Simulation summary

compound  space group  measured  theory  result
full-Heusler Ni₂ZrSn  -  Debye temperature 318 K (calorimetric, low-temperature specific heat)  BLYP  longitudinal sound velocity 4.60 km/s; shear sound velocity 2.05 km/s; Debye temperature 267 K
GdRh2Si2  I4/mmm  -  DFT (LDA)  longitudinal sound velocity 5.91 km/s; shear sound velocity 3.38 km/s; Debye temperature 444 K
galena (PbS)  -  longitudinal speed of sound 3.65 km/s (from the elastic moduli and density)  DFT-r2SCAN  longitudinal sound velocity 3.68 km/s
rock-salt MgO  -  longitudinal speed of sound 9.67 km/s (rock salt, 300 K, Hill average of single-crystal constants, ultrasonic pulse), transverse speed of sound 5.9974 km/s, Debye temperature 945 K (300 K, from elastic constants)  vdW-DF2  longitudinal sound velocity 9.40 km/s; shear sound velocity 5.82 km/s; Debye temperature 885 K
Cs₂CuCl₄  Pnma  -  revPBE+D3  longitudinal sound velocity 2.25 km/s; shear sound velocity 1.10 km/s; Debye temperature 112 K
KOs₂O₆  Fd3̄m  Debye temperature 280 K (β-pyrochlore)  BEEF-vdW  longitudinal sound velocity 6.01 km/s; shear sound velocity 3.50 km/s; Debye temperature 470 K
half-Heusler MnNiSb  F4̄3m  Debye temperature 312 K (bulk value, inelastic neutron scattering)  DFT-PBEsol  longitudinal sound velocity 5.06 km/s; shear sound velocity 2.64 km/s; Debye temperature 346 K
tetradymite-type Sb₂Te₂Se  R3̄m  -  r2SCAN+D3  longitudinal sound velocity 3.04 km/s; shear sound velocity 1.80 km/s; Debye temperature 181 K
cubic BaSnO₃  Pm3̄m  longitudinal speed of sound 6373 m/s (cubic, ceramic, about 95% dense, ultrasonic pulse-echo), transverse speed of sound 3333 m/s (cubic perovskite), Debye temperature 522 K (polycrystal, 95% dense, from elastic constants, ultrasonic pulse-echo sound speeds)  r2SCAN+D3  longitudinal sound velocity 6.47 km/s; shear sound velocity 3.82 km/s; Debye temperature 523 K
In  I4/mmm  longitudinal speed of sound 2.56 km/s (polycrystal, 293 K), transverse speed of sound 0.91 km/s, Debye temperature 108 K (compiled low-temperature limit)  optB86b-vdW  longitudinal sound velocity 2.64 km/s; shear sound velocity 1.04 km/s; Debye temperature 113 K
Mo₃Sb₇  Im3̄m  Debye temperature 283 K (polycrystal, calorimetric, relaxation calorimetry)  DFT-PBE  longitudinal sound velocity 4.63 km/s; shear sound velocity 2.52 km/s; Debye temperature 296 K
spinel CdCr₂Se₄  -  Debye temperature 360 K (spinel, 90 K)  BEEF-vdW  longitudinal sound velocity 4.14 km/s; shear sound velocity 2.10 km/s; Debye temperature 242 K
skutterudite EuRu₄Sb₁₂  -  Debye temperature 262 K (filled skutterudite, single crystal, calorimetric, fitted together with an Einstein mode)  revPBE  longitudinal sound velocity 4.28 km/s; shear sound velocity 2.34 km/s; Debye temperature 264 K
rock-salt ZrC  Fm3̄m  longitudinal speed of sound 8.24 km/s (298 K), Debye temperature 617 K (NaCl type, 298 K, diffraction, X-ray Debye-Waller factors)  OFR2  longitudinal sound velocity 8.35 km/s; shear sound velocity 5.11 km/s; Debye temperature 714 K
zinc-blende ZnS  F4̄3m  longitudinal speed of sound 5.36 km/s (sphalerite), transverse speed of sound 2.776 km/s (295 K, Voigt-Reuss-Hill average of measured elastic constants), Debye temperature 315 K (cubic, 300 K)  DFT-PBEsol  longitudinal sound velocity 5.45 km/s; shear sound velocity 2.87 km/s; Debye temperature 353 K
ThCr2Si2-type BaPd₂As₂  I4/mmm  BaPd2As2 (ThCr2Si2-type tetragonal, I4/mmm): Debye temperature 144 K (single crystal, calorimetric, specific heat)  vdW-DF-cx  longitudinal sound velocity 4.03 km/s; shear sound velocity 2.14 km/s; Debye temperature 258 K